{"formula": "SnIn2Mg", "sg": "Cmmm, orthorhombic", "xc": "GGA-PBE", "cell volume per atom [Å³ per atom]": 25.8}
{"formula": "(11-20)-oriented In2PAs surface", "sg": "P3m1, trigonal", "case": "film 6.3 angstroms in thickness", "xc": "LDA", "EA [eV]": 4.45}
{"formula": "Sn2GeSe6", "sg": "P-31m, trigonal", "xc": "PET-OMAD-S+D3(BJ) (machine-learned potential)", "modulus of rigidity (Hill average) [GPa]": 17.93, "Hill-averaged Young's modulus [GPa]": 47.62, "C11 [GPa]": 113.2, "C12 [GPa]": 44.37, "C13 [GPa]": 37.94, "C33 [GPa]": 36.38}
{"formula": "Nb3Sb", "sg": "Pm-3n, cubic", "case": "As replacing Sb (AsSb), 1 of 8 replaced", "xc": "r²SCAN", "energy of substitution [eV]": -0.14}
{"formula": "Bi3SbTe6", "sg": "Pm", "xc": "GLLB-SC", "m_e* [m0]": 0.13}
{"formula": "VInO3", "sg": "R32, rhombohedral", "case": "F replacing O (F_O) (2-fold site), 16.7% F substitution", "xc": "PW91", "density of states N(E) averaged over approximately E_F ± 0.4 eV [states/eV per atom]": 0.338, "degree of spin polarisation around E_F [%]": 85.09, "net magnetic moment of the simulation cell (spin only) [Bohr magnetons]": 4.858, "largest local spin magnetic moment μ_spin [Bohr magnetons]": 2.203}
{"formula": "(110)-oriented MoWN surface", "sg": "P2/m, monoclinic", "case": "film 4.9 angstroms in thickness", "xc": "GGA-PBEsol", "remark": "doubtful: it includes the strain energy of another functional's geometry", "surface energy σ [J/m^2]": 2.05}
{"formula": "cubic TiBaO3", "sg": "Pm-3m, cubic", "xc": "GGA-PBEsol", "polycrystalline longitudinal elastic wave velocity v_l [km/s]": 7.424, "polycrystalline transverse sound velocity [km/s]": 4.410, "Debye temperature from elastic constants [K]": 621.9, "measured": "TiBaO3 (P4mm): longitudinal speed of sound = 5.5 km/s (sample density 5.6 g/cm3), transverse speed of sound = 3.16 km/s (298 K, poled ceramic, constant D (piezoelectrically stiffened))"}
{"formula": "Cd3MgZn2S4Se2", "sg": "P3m1", "xc": "GGA-PBE", "theoretical maximum gap around the Fermi energy [eV]": 1.268, "theoretical energy of the lowest unoccupied state relative to the highest occupied state [eV]": 1.268}
{"formula": "In2AlN3", "sg": "Cmc21", "case": "(100) surface, 10.3 Å film", "xc": "HSE06@PBE", "theoretical band gap E_g [eV]": 1.79}
{"formula": "(11-20)-oriented AgAu surface", "sg": "P-6m2, hexagonal", "case": "film 7.2 angstroms in thickness", "xc": "GGA-PBE", "theoretical band gap E_g [eV]": 0.00}
{"formula": "ZnMgO2", "sg": "R-3m, rhombohedral", "case": "In replacing Mg (InMg), 1 of 7 replaced", "xc": "rSCAN", "theoretical maximum gap around the Fermi energy [eV]": 2.566, "theoretical energy of the lowest unoccupied state relative to the highest occupied state [eV]": 0.000, "measured": "ZnMgO2 (alloy, P63mc): band gap = 4.5 eV (film)"}
{"formula": "GaAlAg2Te4", "sg": "I-4, tetragonal", "xc": "SCAN", "m_e* [m0]": 0.09}
{"formula": "TiBi2AlO6", "sg": "R-3", "xc": "GGA-PBEsol", "remark": "doubtful: the cell is unstable against strain in DFT", "C11 [GPa]": 183.3, "C12 [GPa]": 246.2, "C13 [GPa]": 104.4, "C33 [GPa]": 250.6, "C44 [GPa]": 74.49}
{"formula": "Hg2CdS3", "sg": "P3m1, trigonal", "case": "Cu replacing Cd (CuCd), 1 of 4 replaced", "xc": "GGA-PBE", "remark": "doubtful: the moment doesn't fit the electron count, so bands are partly filled on this k-mesh", "theoretical energy of the lowest unoccupied state relative to the highest occupied state [eV]": 0.000}
{"formula": "rock-salt ZrN", "sg": "Fm-3m", "case": "W substituting for Zr, 1 in 16", "xc": "GGA-PBE", "remark": "doubtful", "density of states N(E) averaged over approximately E_F ± 0.4 eV [states/eV per atom]": 0.322}
{"formula": "MoWTa2P4", "sg": "Amm2, orthorhombic", "case": "O replacing P (OP) (next to 1 Mo, 4 Ta and 1 W), 1 of 12 replaced", "xc": "r²SCAN", "a-axis lattice constant [angstrom]": 3.241, "b lattice parameter [angstrom]": 6.477, "c [angstrom]": 11.30, "⟨d⟩ from the doped site to its 6 NNs [angstrom]": 2.459, "change in average atomic volume [%]": -1.713}
{"formula": "alpha-B", "case": "neutral Li interstitial (Li_i), 48-atom cell, chemical potentials of the pure elements", "xc": "SCAN", "remark": "doubtful: it includes the strain energy of another functional's geometry", "defect formation energy [eV]": 0.88}
{"formula": "(11-20)-oriented Cd2SeTe surface", "sg": "R3m, rhombohedral", "case": "film 6.8 angstroms in thickness", "xc": "optB88-vdW", "ionization potential (IP) [eV]": 5.52}
{"formula": "(010)-oriented Bi4PO4Cl surface", "sg": "C2/m, monoclinic", "case": "film 7.8 angstroms in thickness", "xc": "GGA-PBE", "surface energy σ [J/m^2]": 0.45}
{"formula": "Mg8ZnCdO10", "sg": "R-3m", "xc": "HSE", "remark": "doubtful: it includes the strain energy of another functional's geometry", "ΔH_mix relative to Mg4ZnO5 (R-3m) and Mg4CdO5 (R-3m) [meV/atom]": 2.171}
{"formula": "Ba4GeBr4", "sg": "P-43m, cubic", "case": "S replacing Br (SBr) (site 2 of 2), 25% S substitution", "xc": "GGA-PBEsol", "net magnetic moment of the simulation cell (spin only) [Bohr magnetons]": 1}
{"formula": "(11-20)-oriented SnZnN2 surface", "sg": "P3m1, trigonal", "case": "film 3.4 angstroms in thickness", "xc": "RPBE", "remark": "doubtful: it includes the strain energy of another functional's geometry", "surface energy σ [J/m^2]": 0.99}
{"formula": "(100)-oriented Ge4Si surface", "sg": "C2/m, monoclinic", "case": "17.2 Å thick hydrogen-passivated film", "xc": "LDA", "ionization potential (IP) [eV]": 4.26}